{"compound": "orthorhombic WAlO4", "space_group": "Cmmm, No. 65", "system": "+3.6% biaxial strain parallel to (010), zero out-of-plane strain", "method": "r2SCAN", "average nearest-neighbour interatomic distance [angstrom]": 1.931, "minimum distance from Al to its nearest neighbors [angstrom]": 1.913, "longest Al–neighbour distance in the first coordination sphere [angstrom]": 1.980}
{"compound": "tetragonal Zr2CuAl", "space_group": "I4/mmm, No. 139", "method": "PET-MAD-S 1.6 (machine-learned potential)", "formation energy [eV atom⁻¹]": -0.29}
{"compound": "hexagonal CoB", "space_group": "P-6m2, No. 187", "method": "PBEsol", "density of states within about 0.2 eV of the Fermi energy [states/eV per atom]": 0.409, "Fermi-surface average of v_F [10⁵ m/s]": 2.279}
{"compound": "hexagonal Ti2AgPdGa2", "space_group": "P-6m2, No. 187", "system": "at p = 12 GPa", "method": "r²SCAN+SOC", "density of states within about 0.2 eV of the Fermi energy [states/eV per atom]": 0.653}
{"compound": "monoclinic BaCa4Te5", "space_group": "C2/m, No. 12", "system": "under biaxial strain of -1.5% in the (001) plane", "method": "r2SCAN", "lowest zone-center optical phonon frequency (negative if imaginary) [cm⁻¹]": 55.88}
{"compound": "cubic Fr2BaSrF6", "space_group": "Fm-3m, No. 225", "system": "under biaxial strain of -1% in the (111) plane", "method": "HISS", "calculated energy gap [eV]": 8.39}
{"compound": "PbO", "space_group": "Pnma", "system": "at 1 GPa", "method": "rVV10", "cell volume per atom [Å³/atom]": 18.9, "experiment": "PbO (P4/nmm) at ambient pressure: volume 19.65 Å³/atom (30 K, diffraction)"}
{"compound": "MgTaGe", "space_group": "P4/nmm", "method": "MS1", "formation energy [eV atom⁻¹]": -0.25}
{"compound": "orthorhombic WPd2", "space_group": "Immm, No. 71", "method": "PBEsol", "v_t (polycrystal) [km/s]": 2.851, "elastic-constant Debye temperature T_D [K]": 388.1}
{"compound": "cubic LaAlH6", "space_group": "Fm-3m, No. 225", "method": "r2SCAN", "formation energy [eV atom⁻¹]": -0.15}
{"compound": "tetragonal MgPt2In", "space_group": "I4/mmm, No. 139", "method": "SevenNet-l3i5 (machine-learned potential)", "remark": "without LO-TO splitting", "maximum zone-center phonon frequency (no LO-TO splitting) [cm⁻¹]": 263}
{"compound": "trigonal Sc2InGaO6", "space_group": "P-3m1, No. 164", "method": "mBJ", "electron band mass [mₑ]": 0.41}
{"compound": "monoclinic In2AlGaS4", "space_group": "Cm, No. 8", "method": "PBEsol+D3(BJ)", "remark": "doubtful: it includes the strain energy of another functional's geometry", "alloy formation enthalpy from the Ima2 parent compounds InAlS2 and InGaS2 [meV per atom]": 1.766}
{"compound": "monoclinic ScSeF", "space_group": "C2/m, No. 12", "method": "r²SCAN+D3(BJ)", "calculated minimum vertical band gap [eV]": 1.976}
{"compound": "tetragonal Ni2Cu2Al", "space_group": "I4/mmm, No. 139", "system": "under biaxial strain of +1% in the (001) plane", "method": "EAM (force field)", "cell volume per atom [Å³/atom]": 12.8}
{"compound": "tetragonal Zn3SnS4", "space_group": "I-42m, No. 121", "method": "PBEsol", "lowest zone-center optical phonon frequency (negative if imaginary) [cm⁻¹]": 49.64, "average high-frequency dielectric constant": 7.478, "long-wavelength refractive index n_∞ averaged over polarisation directions": 2.735}